{"formula": "orthorhombic Li3GaP2", "sg": "Cmce, no. 64", "xc": "DD-RSH-CAM with spin-orbit coupling", "calculated E_g [eV]": 2.2, "measured": "band gap = 2.18 eV (powder, UV-Vis reflectance)"}